{"compound": "copper aluminum oxide CuAlO2", "space_group": "No. 99", "method": "DFT (PBEsol)", "average DOS within approximately ±0.2 eV of the Fermi level [states/eV per atom]": 0.289, "average Fermi velocity [10⁵ m/s]": 1.751}
{"compound": "Cu2ScGaO4", "space_group": "P-3m1", "method": "HSEsol", "calculated smallest direct gap [eV]": 3.280}
{"compound": "AsClFe2", "system": "two-dimensional crystal, uniaxially strained by -1.6% along a shortest lattice vector", "method": "PET-OMat-S (machine-learned potential)", "strain energy E_s [meV/atom]": -0.051, "uniaxial membrane stress (negative in compression) [N/m]": -0.023}
{"compound": "hexagonal close-packed Ni", "method": "DFT (PBE)", "remark": "doubtful", "average Fermi velocity [10⁵ m/s]": 2.195}
{"compound": "beta-H2NiO2", "method": "rev-vdW-DF2", "compression modulus [GPa]": 65, "experiment": "bulk modulus = 88 GPa"}
{"compound": "lead hafnium titanium oxide Pb2HfTiO6", "space_group": "No. 123", "method": "DFT (PBE)", "lowest ω_opt(Γ) (< 0 if imaginary) [cm⁻¹]": -223.3}
{"compound": "GaSi", "space_group": "No. 216", "method": "DFT (r2SCAN)", "calculated density [g/cm^3]": 3.704, "a-axis lattice constant [Å]": 5.597}
{"compound": "Al7As6P", "space_group": "No. 160", "method": "SevenNet-0 (machine-learned potential)", "lowest ω_opt(Γ) (< 0 if imaginary) [cm⁻¹]": 40.93}
{"compound": "manganese sulfide MnS2", "space_group": "No. 62", "system": "(001) in-plane biaxial strain of +1.6%", "method": "DFT (PBEsol)", "longest center-to-vertex distance in the S coordination polyhedron [Å]": 2.324, "relative change in the (001) interplanar spacing [%]": -1.448}
{"compound": "monoclinic LaO4Ta", "system": "+1% uniaxial strain parallel to [010]", "method": "PET-OMAD-S (machine-learned potential)", "strain energy E_s [meV/atom]": 1.328, "uniaxial tensile stress (negative in compression) [GPa]": 1.079}
{"compound": "RbKO", "space_group": "P4/nmm", "method": "DFT (PBEsol)", "remark": "without LO-TO splitting", "ω_max(Γ) [cm⁻¹]": 344}
{"compound": "CaH2LuN", "space_group": "No. 187", "method": "rev-vdW-DF2", "E_f [eV/atom]": -0.4}
{"compound": "GeSi2O6", "space_group": "C2", "system": "+3.6% biaxial strain in the (010) plane", "method": "DFT (LDA)", "average volume per atom [Å^3/atom]": 12}
{"compound": "Co3Ni3S3Sn4Te", "space_group": "No. 8", "system": "under uniaxial strain of -2.4% in the [010] direction, other dimensions fixed", "method": "DFT (PBE)", "average DOS within approximately ±0.4 eV of the Fermi level [states/eV per atom]": 0.630, "strain energy E_s [meV/atom]": 4.456, "uniaxial tensile stress (negative in compression) [GPa]": -3.791}
{"compound": "ferroelectric LiO3Ta", "space_group": "No. 161", "system": "-1.6% uniaxial strain parallel to [0001]", "method": "DFT (PBEsol)", "mean lateral strain ε_lat [%]": 0.479}
{"compound": "Cu2GaAlO4", "space_group": "P-3m1", "system": "+1.2% biaxial strain in the (0001) plane", "method": "DFT (PBE)", "calculated band gap [eV]": 1.3, "experiment": "unstrained CuAl0.5Ga0.5O2 (alloy, R-3m): band gap = 2.84 eV (optical absorption)"}